Computed values

## PbSi5C6 in P3m1
PBE0@PBE results
theoretical bandgap energy: 1.6 eV

## Ge11Sn3 in Cm
r2SCAN results
mean bond length between the Sn site and its 4 nearest neighbours: 2.627 Å

## B2NP in P-6m2, at 2 GPa
PET-OMat-S+D3(BJ) (machine-learned potential) results
V/N: 12 A^3/atom

## rutile MoO2 in P4_2/mnm
CHGNet 0.3.0 (machine-learned potential) results
V/N: 12 A^3/atom
expt.: volume 11.02 Å³/atom (diffraction)

## B5P3As2 in R3m, +3% uniaxial strain along [0001], other dimensions held
LDA results
energy relative to the unstrained structure: 12.84 meV per atom
longitudinal stress in uniaxial tension (+) or compression (−): 11.05 GPa

## Ta2VN3 (tantalum vanadium nitride) in P-6, -1.5% biaxial strain in the (0001) plane
PBEsol results
remark: doubtful
density of states within about 0.2 eV of the Fermi energy: 0.181 states/eV per atom

## ordered W0.5Mo0.5O3, atomically thin sheet, +2.4% uniaxial strain along a shortest lattice vector
PBE results
remark: doubtful
IP: 8.1 eV

## In3Ga2AlP6 (indium gallium aluminum phosphide) in P3m1
GFN1-xTB (tight binding) results
lowest optical phonon frequency at Γ (imaginary shown as negative): 32.64 cm⁻¹

## ordered GaTe0.25Se0.25S0.5, atomically thin sheet, +1% biaxial strain in its plane
PBEsol results
hole effective mass (harmonic mean over directions): 0.203 mₑ
energy relative to the unstrained structure: 1.477 meV per atom
mean in-plane stress (σ_xx + σ_yy)/2 (negative in compression): 0.882 N/m

## Mn5Co4Pd in P4/mmm
PBEsol results
formation energy from the elements: 0.0 eV per atom

## MoSSe, atomically thin sheet
PBE results
theoretical lowest direct bandgap: 1.703 eV

## VNiSi (vanadium nickel silicide) in F-43m
LDA (VWN) results
density of states within about 0.2 eV of the Fermi energy: 1.389 states/eV per atom
avg. Fermi velocity v_F: 1.448 10⁵ m/s
spin polarisation of the electronic states near the Fermi level: 71.21 %
highest spin moment of any atom: 0.627 μ_B

## TiTa2NbRu4 intermetallic in Cmmm, at 16 GPa
revPBE results
theoretical bandgap energy: 0.0 eV

## TaPbSe2 (tantalum lead selenide) in P-6m2
PBE results
length of lattice vector a: 3.481 Å
c: 9.507 Å
density: 9.089 g cm⁻³
mean nearest-neighbour distance: 2.729 Å
expt.: a = 3.45, c = 9.35 Å (alpha phase, hexagonal, X-ray diffraction)

## Cu2PbGeSe4 in I-4, -4.5% biaxial strain in the (001) plane
PBE results
length of lattice vector a: 5.629 Å
c: 12.77 Å
density: 5.931 g cm⁻³
mean nearest-neighbour distance: 2.506 Å
shortest Cu nearest-neighbour distance: 2.450 Å
distance from Cu to its farthest first-shell neighbor: 2.476 Å

## CuAl5Se8 (copper aluminum selenide) in F-43m
SevenNet-l3i5 (machine-learned potential) results
formation energy from the elements: -0.8 eV per atom